According to r2SCAN, Ag2Hg2SiSe3S2 in Cc has a calculated bandgap energy of 0.5 eV.
According to r2SCAN, Lu2Al2C3 in R-3m, No. 166 has a net magnetization of 0.0 μB/atom.
According to r2SCAN, SrScHf2N4 in C2/m, No. 12 has a net magnetization of 0.0 μB/atom.
At the r2SCAN level, Ti2WB5 in Cmcm shows a formation enthalpy of -0.9 eV atom⁻¹.
According to r2SCAN+U, BaV15F48 in P-1 has a bulk modulus K of 29 GPa.
According to r2SCAN, MgMnW3N5 in Cm, No. 8 has an average volume per atom of 10 Å3/atom.
At the r2SCAN+rVV10 level, MgZrSb2 (10-14) in R-3m, No. 166 shows a work function Φ of 4.5 eV.
According to r2SCAN, LiNiSi in P4/nmm, No. 129 has an average volume per atom of 14 Å3/atom.
According to r2SCAN with spin-orbit coupling, CuAu-I ordered InGaAs2 in P-4m2, No. 115 has a r²SCAN valence-band split-off gap Δ_so of 0.338 eV, a spin splitting at the top of the valence band with the r2SCAN meta-GGA of 0.000 meV, a coefficient of the k-linear term in the valence-band-edge spin splitting calculated with r2SCAN of 0.05 eV Å, a relative weight of the Rashba component in the r2SCAN valence-band-edge spin texture of 0.00 % and a CB-edge spin splitting Δ_c from r2SCAN of 0.000 meV.
According to r2SCAN+rVV10, the V_Te⁰ defect in Ag2MgSnTe4 in I-42m, No. 121 has a vacancy-induced change in total magnetic moment of 0.00 μ_B.
At the r2SCAN level, the He_i defect in HfAl4C4 in P-3m1, No. 164 shows a ΔM_tot of the cell on adding one He atom of 0.00 μ_B.
According to r2SCAN, cubic barium zirconate has a r2SCAN electronic dielectric constant of 4.48. Experimentally, it has an electronic permittivity of 4.
According to HSE06, Ca3MgHfSi3O12 in Ia-3, No. 206 has a calculated lowest direct bandgap of 5.96 eV.
At the r2SCAN level, CaIrO3 (calcium iridate) in Pbam, No. 55 (remark: the magnetic order is undecided) shows a net magnetization of 0.0 μB/atom. As measured, CaIrO3 (Cmcm) has a saturation moment per atom of 0.008 μB (polycrystal, 5 K, SQUID magnetometry).
At the r2SCANh level, IrTa7Nb7ReO40 in Cm, No. 8 shows a calculated E_g (with SOC) of 1.34 eV, a ρ of 4.91 g cm⁻³ and a signed distance to the hull of all other phases (positive above) of 100 meV/atom.
According to HSE06, Ca2Zr3O8 in P-1, No. 2 has a calculated lowest direct bandgap of 5.18 eV and a ρ of 4.56 g cm⁻³.